{"compound": "Ga5W2", "system": "film with its surfaces parallel to the (100) planes, t ≈ 14 Å, outermost Ga atoms replaced with Si", "method": "r2SCAN+rVV10", "work function [eV]": 4.68}
{"compound": "Bi3Se2S", "space_group": "P-3m1", "system": "(11-20) surface, 6.8 Å film", "method": "DFT-PBE", "work function [eV]": 4.11}
{"compound": "titanium ditelluride", "space_group": "R3m, no. 160", "system": "atomically thin sheet, 4-layer slab", "method": "rev-vdW-DF2", "remark": "doubtful", "work function [eV]": 5.36, "measured": "TiTe2 (1T-CdI2 type, P-3m1): work function 5.5 eV ((001) face, very-low-energy electron diffraction)"}
{"compound": "Sn2Si2S4TeSe3", "system": "sheet", "method": "DFT-PBE", "remark": "doubtful", "work function [eV]": 5.17}
{"compound": "molybdenum mononitride (11-20)", "space_group": "P63/mmc, no. 194", "system": "film thickness 5.7 Å", "method": "DFT-PBEsol", "work function [eV]": 4.24, "measured": "MoN (phase not stated): work function 5.33 eV (capacitor top electrode material)"}
{"compound": "WTaO4 (110)", "space_group": "I41md, no. 109", "system": "film thickness 4.9 Å", "method": "DFT-PBEsol", "work function [eV]": 4.65}
{"compound": "ThCr2Si2-type BaPd2As2", "space_group": "I4/mmm", "system": "(100) surface, 6.7 Å film", "method": "DFT-PBE", "work function [eV]": 3.67}
{"compound": "NaTl-type ZnLi (111)", "space_group": "Fd-3m, no. 227", "system": "film thickness 7.0 Å", "method": "DFT (LDA)", "work function [eV]": 2.96}
{"compound": "SnCuO2", "space_group": "P4mm, no. 99", "system": "atomically thin sheet, 3-layer slab", "method": "PBE+D3(BJ)", "remark": "doubtful", "work function [eV]": 5.17}
{"compound": "chromium (110)", "space_group": "Im-3m, no. 229", "system": "film thickness 6.0 Å", "method": "optB88-vdW", "remark": "doubtful", "work function [eV]": 5.11, "measured": "Cr (A2 (bcc), Im-3m): work function 4.37 eV (photoelectric)"}
{"compound": "dhcp cobalt (0001)", "system": "film thickness 9.9 Å", "method": "DFT-PBEsol", "work function [eV]": 5.11, "measured": "Co (hcp, P63/mmc): work function 5.1 eV ((0001) face, 300 K, photoemission)"}
{"compound": "CsCl-type TiRu (110)", "system": "film thickness 13.1 Å", "method": "revPBE", "work function [eV]": 4.26}
{"compound": "Ru3Ga", "space_group": "P63/mmc", "system": "(0001) surface, 4.3 Å film", "method": "DFT-PBEsol", "work function [eV]": 4.90}
{"compound": "copper", "system": "film with its surfaces parallel to the (111) planes, with a thickness of about 8 Å", "method": "DFT-PBE", "work function [eV]": 4.75}
{"compound": "beta-MgPd3", "space_group": "Pm-3m", "system": "(111) surface, 6.8 Å film", "method": "DFT (LDA)", "work function [eV]": 5.00}
{"compound": "CoAl3", "space_group": "P4/mmm", "system": "(110) surface, 9.7 Å film", "method": "DFT-PBEsol", "work function [eV]": 4.49}